Calculations on CdHgSeTe in Pm (+1.6% uniaxial strain along [001], other dimensions held) with MACE-MPA-0 (machine-learned potential) yield a strain energy per atom of 1.535 meV/atom and a stress along the uniaxial loading direction (positive for tension) of 0.902 GPa.
With DFT (r2SCAN), we obtain for delafossite PdRhO2 (-2% [11-20] uniaxial strain) a computed band-gap energy of 0.00 eV. Measurements on unstrained PdRhO2 (R-3m) find a band gap of 0 eV (metallic, no gap).
With rev-vdW-DF2, we obtain for rutile niobium dioxide in P4_2/mnm, No. 136 (at 2.5 gigapascals) a frequency of the lowest Γ-point optical mode (negative values denote imaginary frequencies) of 77.60 cm⁻¹.
With vdW-DF-cx, we obtain for Y2Se3 in C2/m (remark: doubtful: it includes the strain energy of another functional's geometry) an E_f of -2.01 eV per atom.
With OFR2, we obtain for In7Sn2 in P-31m (-0.8% biaxial strain in the (11-20) plane) a computed band-gap energy of 0.00 eV.
Calculations on In4Bi in P-3m1 with HISS (remark: without LO-TO splitting) yield a highest Γ-point phonon frequency of 109 cm⁻¹.
Calculations on RhV2C in R-3m, No. 166 with RPA@r2SCAN yield an E_f of -0.49 eV per atom.
Calculations on GaBiO3 in R-3, No. 148 with HSE06+D3(BJ) yield a frequency of the lowest Γ-point optical mode (negative values denote imaginary frequencies) of 107.1 cm⁻¹.
With hybrid DFT (HSE06), we obtain for Pt3SrSi2 in P6/mmm, No. 191 (in the SrPt3Ga2 lattice) (remark: without LO-TO splitting) a highest Γ-point phonon frequency of 292 cm⁻¹.
With DFT-PBEsol, we obtain for ZnPtSr2N in P4/mmm, No. 123 a near-Fermi-level density of states (DOS, window half-width ≈ 0.4 eV) of 0.597 states/eV per atom and a highest Γ-point phonon frequency of the simulation cell of 911.8 cm⁻¹.
Calculations on FePtNi10 in C2/m with SevenNet-0 (machine-learned potential) yield a frequency of the lowest Γ-point optical mode (negative values denote imaginary frequencies) of 91.21 cm⁻¹.
Calculations on ZnLi2GeS4 in I-42m, No. 121 with DFT-PBEsol (remark: doubtful) yield an electron effective mass m* of 0.27 m_0.
Calculations on manganese metasilicate in R-3, No. 148 ((0001)-plane biaxial strain: +1.6%, cell clamped out of plane) with PBEsol+U yield a largest atomic spin magnetic moment of 4.610 μ_B.
With BEEF-vdW, we obtain for ordered GeS1.5Te0.5 in Pm, No. 6 (in the Hf2S3Te lattice) a near-Fermi-level density of states (DOS, window half-width ≈ 0.2 eV) of 0.250 states/eV per atom.
With MACE-MPA-0 (machine-learned potential), we obtain for VTi2B6 in P6/mmm, No. 191 an E_f of -0.96 eV per atom.
With DFT (r2SCAN), we obtain for ZnCdBeS3 in Cm, No. 8 a static εr of 8.7.
With MACE-MPA-0 (machine-learned potential), we obtain for Zr2YN3 in P-3m1, No. 164 an E_f of -1.76 eV per atom.
Calculations on titanium nitride (under biaxial strain of +0.5% in the (001) plane) with optPBE-vdW yield a resistivity–mean free path product in the basal plane of 6.208 10⁻¹⁶ Ω m², a ρλ figure of merit for c-axis transport of 6.084 10⁻¹⁶ Ω m², a strain energy per atom of 0.913 meV/atom and a mean biaxial stress (tension positive) of 3.176 GPa.
With DFT (r2SCAN), we obtain for GaAl2N3 in I4/mmm (-0.8% biaxial strain in the (001) plane) (remark: without LO-TO splitting) a highest Γ-point phonon frequency of 741 cm⁻¹.
With r2SCAN+SOC, we obtain for MoLaN3 in Pmc2_1, No. 26 an average volume per atom of 13.7 A^3/atom.
With DFT (r2SCAN), we obtain for GaRb3P2O8 in C2/m, No. 12 an average volume per atom of 14.2 A^3/atom.
Calculations on V3Ti in Fm-3m, No. 225 with DFT-PBEsol yield an average volume per atom of 13.7 A^3/atom.
Calculations on AgCa2As in Fm-3m, No. 225 with DFT-PBEsol yield a Hill shear modulus of 30.68 GPa, a Hill-averaged Young's modulus of 76.60 GPa, an elastic modulus C11 of 100.8 GPa, an elastic modulus C12 of 25.72 GPa, an elastic modulus C44 of 26.79 GPa and a Voigt-Reuss-Hill Poisson ratio ν_VRH of 0.248.
With SevenNet-0 (machine-learned potential), we obtain for Mg4Hg2S3Se3 in P3m1, No. 156 a Hill shear modulus of 15.21 GPa, a Hill-averaged Young's modulus of 41.18 GPa, an elastic modulus C11 of 68.46 GPa, an elastic modulus C12 of 41.64 GPa, an elastic modulus C13 of 31.09 GPa and an elastic modulus C33 of 78.09 GPa.